First-principles data

| formula | symmetry | case | method | remark | atomic volume [A^3/atom] | experimental value |
|---|---|---|---|---|---|---|
| InVP2Br2 | No. 187 | uniaxially strained by -1% along [1-100] | DFT-LDA | - | 21.8 | - |
| In2Al3P2As3 | No. 160 | under 2 GPa pressure | DFT (PBEsol) | - | 23.2 | - |
| potassium mercury bismuth antimonide K2Hg2BiSb | No. 187 | under 3 GPa pressure | WC | - | 30.0 | - |
| Mn3Ni5 intermetallic | No. 229 | - | DFT (PBE) | - | 12.0 | - |
| Fe3Co2Pd2 | R3m | -2.4% uniaxial strain along [0001] | SevenNet-0 (machine-learned potential) | - | 13.2 | - |
| 3C-silicon carbide | No. 216 | - | RPBE | - | 10.7 | volume = 10.35 Å³/atom (diffraction) |
| FeCoPdNi intermetallic | No. 47 | uniaxially strained by +3% along [010] | DFT (PBEsol) | - | 11.9 | - |
| strontium cobalt oxide SrCo2O3 | No. 65 | - | CHGNet 0.3.0 (machine-learned potential) | doubtful: it relaxed to a cell whose proportions differ from the given one's by over 8% | 13.8 | - |
| hafnium zirconium nickel silicide HfZrNi2Si4 | No. 6 | +0.75% equibiaxial strain in (001) | DFT (PBEsol) | - | 14.0 | - |
| scandium indium gallium nitride ScIn3Ga2N6 | No. 8 | - | PET-OMAD-S+D3(BJ) (machine-learned potential) | - | 13.6 | - |
| Ca2FeVO6 | P4/mmm | - | DFT (PBEsol) | - | 10.4 | - |
| yttrium nickel boride YNi4B | No. 191 | +3.6% equibiaxial strain in (10-10) | DFT (PBEsol) | - | 12.5 | - |